DFT results

At the DFT-PBEsol level, Hf2Ni2Sn [Cmmm] shows a Debye temperature (elastic) of 304.5 K.
At the DFT-r2SCAN level, Zn2MnBa2As2O2 [I4/mmm, #139] shows a lattice parameter a of 4.222 Å, a c of 19.49 Å, a theoretical density of 6.138 g/cm^3, an average nearest-neighbour interatomic distance of 2.458 Å, a shortest Mn–neighbor distance in the first coordination shell of 2.111 Å and a maximum first-shell bond length around manganese of 2.111 Å. Measurements on it find a = 4.234 Å.
According to DFT-PBEsol, Cu2Pd [C2/m, #12] (uniaxial [100] strain of +2.4%, laterally clamped) has a lowest zone-centre optic mode frequency (negative when imaginary) of 102.9 cm^-1.
According to DFT-r2SCAN, V3Ni2 [I4/mmm] (+2% uniaxial strain along [001], other dimensions held) has a lowest zone-centre optic mode frequency (negative when imaginary) of 111.9 cm^-1.
At the r²SCAN+SOC level, BaAgZn2Ga [Imm2] (at 3 GPa) shows an atomic volume of 21.5 Å³/atom.
At the SOGGA level, Zr2AgZn [P4/mmm] shows an atomic volume of 18.3 Å³/atom.
According to DFT-HSE06, tetragonal tungsten(VI) oxide [P4/ncc, #130] (uniaxial [110] strain of +3%, laterally clamped) (remark: doubtful) has a calculated electronic band gap of 1.72 eV. Experimentally, unstrained WO3 (monoclinic, P21/c) has a band gap of 2.8 eV.
According to DFT-PBEsol, BiYRb2Te4 [P2/m, #10] (remark: without LO-TO splitting) has an ω_max(Γ) of 162 cm^-1.
According to DFT-PBEsol, Ga2Pd2Lu [I4/mmm, #139] (fixed LuPd2Si2 cell) has a ρph(300 K) in the ab plane of 27.00 μΩ-cm, a c-axis electron-phonon resistivity at 300 K of 19.83 μΩ-cm, an EPC constant λ of 0.517 and an electronic mean free path ℓ at 300 K of 5.527 nm.
According to PET-OMat-S (machine-learned potential), Ni4V3Nb [I4mm, #107] has a formation energy from the elements of -0.14 eV per atom.
At the Stillinger-Weber (force field) level, Hg5S3SeTe [R3m, #160] shows a lowest zone-centre optic mode frequency (negative when imaginary) of 26.48 cm^-1.
At the DFT (LDA) level, Bi2GaIn [I-42d, #122] shows an atomic volume of 33.4 Å³/atom.
At the vdW-DF-C09 level, Zr3Si5 [P-62m, #189] shows a calculated electronic band gap of 0.00 eV.
At the DFT-PBEsol level, SrC2N2Se2 [C2/c, #15] shows a formation energy from the elements of -0.29 eV per atom.
At the HSE06+BSE level, Sc2SbAsO6 [R3m, #160] (+0.8% biaxial strain parallel to (10-10)) shows a binding energy of the lowest Q = 0 exciton of 0.618 eV, an energy of the lowest optically active exciton of 4.739 eV and a RI at 589 nm (incl. excitons) of 2.189.
At the DFT-PBEsol level, Sc2CAs [P63/mmc, #194] shows an atomic volume of 15.8 Å³/atom.
According to DFT-HSE06, Ga5N4As [Imm2] (on the lattice of Al5N4As) has a calculated electronic band gap of 0.00 eV.
At the DFT-r2SCAN level, CaCu [Pm-3m] shows a theoretical density of 3.904 g/cm^3, an average nearest-neighbour interatomic distance of 3.059 Å, a lattice parameter a of 3.532 Å and a ⟨d⟩ from the Cu site to its 8 NNs of 3.059 Å. When CaCu (α, Pnma) is measured, the density is 3.52 g/cm³ (X-ray diffraction).
At the DFT-r2SCAN level, Ta2NbHfGe2 [Cmcm, #63] (pressurized to 5 GPa) shows a mean density of states in a window of roughly ±0.4 eV centred on EF of 0.396 states/eV per atom.
At the DFT-PBEsol level, Sr2H2BrI [P4mm, #99] shows a formation energy from the elements of -1.42 eV per atom.
According to DFT (LDA), RbLaSeTe [R3m] has a hole effective mass (harmonic mean over directions) of 0.520 m_0.
At the HISS+SOC level, hafnium diantimonide (HfSb2) [P4/nmm, #129] (shear strain of +4.5% between the [110] and [001] directions) shows a mean density of states in a window of roughly ±0.2 eV centred on EF of 0.271 states/eV per atom, a strain energy of 4.233 meV per atom and a shear stress of 1.381 GPa.
At the optB88-vdW level, TiRhCuSn [F-43m] shows an atomic volume of 15.9 Å³/atom.
At the DFT-r2SCAN level, AuRb5O2Te [P4/mmm, #123] (fixed Rb5AgO2Te cell) shows a lowest zone-centre optic mode frequency (negative when imaginary) of 44.62 cm^-1.
According to vdW-DF3-opt2, ZnAuZr2 [P4/mmm, #123] has a mean density of states in a window of roughly ±0.2 eV centred on EF of 0.981 states/eV per atom and a Fermi velocity averaged over the Fermi surface of 3.510 10⁵ m/s.
According to HISS, orthorhombic tungsten diphosphide (-1% biaxial strain parallel to (001)) has a calculated electronic band gap of 0.00 eV. As measured, unstrained WP2 (Cmc21) has a band gap of 0 eV (a metal, no gap).
According to DFT-r2SCAN, AgScY2 [P4mm, #99] has a theoretical density of 5.140 g/cm^3, an average nearest-neighbour interatomic distance of 3.122 Å, a lattice parameter a of 3.480 Å, a c of 8.818 Å and a ⟨d⟩ from the Ag site to its 12 NNs of 3.194 Å.
According to DFT (LDA), PtCoW [Imm2, #44] (uniaxially strained by -1% along [010]) has an atomic volume of 13.2 Å³/atom.
According to DFT-r2SCAN, Zn7BeS5Se3 [P3m1, #156] has a formation energy from the elements of -0.94 eV per atom.
At the HISS level, Al2PtV [P4/mmm, #123] shows a lowest zone-centre optic mode frequency (negative when imaginary) of 154.4 cm^-1.
According to DFT-HSE06, MgPb4Te3SSe [Cm] has a theoretical density of 7.391 g/cm^3, an average nearest-neighbour interatomic distance of 2.960 Å, a lattice parameter a of 14.71 Å, a b-axis lattice constant of 4.375 Å, a c of 10.90 Å and a cell angle beta (conventional cell) of 120.4 °.
At the vdW-DF-C09 level, Ni5Ta [Cmmm, #65] (remark: doubtful: it includes the strain energy of another functional's geometry) shows a formation energy from the elements of -0.25 eV per atom.